Within vdW-DF2, a 2D form of Cl2 P1 Rh1 [P3m1] (layer count 1) is found to have a theoretical electronic band gap of 1.6 eV.
Ag2 Cu3 [Fmmm] was studied in GGA-PBEsol, where its theoretical electronic band gap equals 0.0 eV.
Within HSE06, the Ag1 Cu9(101) surface [P4/mmm] (thickness t = 7.7 Å) is found to have a theoretical electronic band gap of 0.0 eV.
the C1 Cd1 N2(11-20) surface [R-3m] (thickness t = 15.9 Å) was studied in GGA-PBEsol, where its theoretical electronic band gap equals 2.2 eV.
Within HISS+SOC, the As2 Cs4 Zn1(11-20) surface [R-3m] (thickness t = 9.2 Å) is found to have a theoretical electronic band gap of 0.9 eV.
A (001) thin film of Au2 Ni4 Si7 (t ≈ 8 Å, outermost Ni atoms replaced with Pt) was studied in HSE06, where its theoretical electronic band gap equals 0.0 eV.
Within HISS, the (11-20) surface of Ag5Al3 [R3m] (7.3 Å film) is found to have a theoretical electronic band gap of 0.0 eV.
The (001) surface of RuGa2 [Fddd] (10.8 Å film) was studied in HSE06, where its theoretical electronic band gap equals 0.0 eV. Experimentally, bulk RuGa2 (Fddd) has a band gap of 0.36 eV (polycrystal, 95% dense, Arrhenius fit of resistivity above 500 K).
the wurtzite CdO(10-10) surface (thickness t = 12.6 Å) was studied in r²SCAN, where its theoretical electronic band gap equals 0.5 eV. Experiment gives bulk CdO (Fm-3m) an optical gap of 2.3 eV.
Within HSE06, a (110) film of Ta2WCu (about 9 Å thick, with Rh for the outermost Cu) is found to have a theoretical electronic band gap of 0.0 eV.
Within PBE0, B1 Cl2 H8 In1 Na4 O8 [P-4m2] is found to have a theoretical electronic band gap of 6.2 eV.
ordered Cu2CdSn0.5Si0.5SSe3 [Cm] was studied in N12-SX, where its theoretical electronic band gap equals 1.2 eV.
ordered PbSnSe0.5Te1.5 [C2/m] was studied in optB86b-vdW, where its theoretical electronic band gap equals 0.3 eV.
Within MS0, a (110) film of YInBi2 (about 9 Å thick, with Lu for the outermost Y) is found to have a theoretical electronic band gap of 0.0 eV.
Within HSE06, C1 N3 Nb2 Zr2 [R3m] is found to have a theoretical electronic band gap of 0.0 eV.
The (001) surface of SrAgBi [P4/nmm] (22.5 Å film) was studied in HSE03, where its theoretical electronic band gap equals 0.0 eV.
the Ag3 Mn1 S4(100) surface [I-42m] (thickness t = 14.0 Å) was studied in HSE12s, where its theoretical electronic band gap equals 0.0 eV.
Within HSE06, the Ge1 Se3 Sr1(001) surface [C2/m] (thickness t = 4.7 Å) is found to have a theoretical electronic band gap of 2.9 eV.
The (11-20) surface of NiSiP2 [P3m1] (3.4 Å film) was studied in LDA, where its theoretical electronic band gap equals 0.0 eV.
Within r²SCAN+D3(BJ), the Nb1 Ta2 W3(010) surface [Cmmm] (thickness t = 13.6 Å) is found to have a theoretical electronic band gap of 0.0 eV.
A 2D form of In2 S2 Se1 [R-3m] (N = 2 layers) was studied in HSEsol (remark: doubtful: the cells may differ in a second way, such as a distortion that only some of them made, so their differences needn't come from the stated change), where its theoretical electronic band gap equals 1.6 eV.
the In2 Rh2 Sn1(100) surface [P4/mbm] (thickness t = 7.1 Å) was studied in HISS+SOC, where its theoretical electronic band gap equals 0.0 eV.
Within HSE06, the Bi1 Hf2 Sb1 Ti2(100) surface [I4mm] (thickness t = 5.9 Å) is found to have a theoretical electronic band gap of 0.0 eV.
Within r²SCAN-L, Al1 Mo5 Pt1 Ti1 [Pmm2] is found to have a theoretical electronic band gap of 0.0 eV.
Within r²SCAN, the C2 Ca1 Rh1 Ru1(100) surface [I-4m2] (thickness t = 3.7 Å) is found to have a theoretical electronic band gap of 0.0 eV.
the Au1 Nb4(100) surface [C2/m] (thickness t = 20.2 Å) was studied in r²SCAN, where its theoretical electronic band gap equals 0.0 eV.
A (001) thin film of Ag3 Au4 In2 (film thickness ~8 Å, plane indexed on the ordered lattice) was studied in r²SCAN, where its theoretical electronic band gap equals 0.0 eV.
the Ni2 P2 Sc1(100) surface [I4/mmm] (thickness t = 3.7 Å) was studied in HSE03, where its theoretical electronic band gap equals 0.0 eV.
Br2 Ge2 O2 Zn1 [P-1] was studied in GAM, where its theoretical electronic band gap equals 2.4 eV.
Within HISS+SOC, the ordered Pb2CdS1.5Se1.5(010) surface [C2/m] (thickness t = 18.5 Å) is found to have a theoretical electronic band gap of 0.8 eV.
the Rh2 Sc7 Se2(010) surface [Imm2] (thickness t = 21.0 Å) was studied in HSE06, where its theoretical electronic band gap equals 0.0 eV.
A (110) thin film of C1 Ta1 Zr1 (~9 Å thick, indexed on the ordered crystal's axes, outermost C replaced by Ge) was studied in r²SCAN, where its theoretical electronic band gap equals 0.0 eV.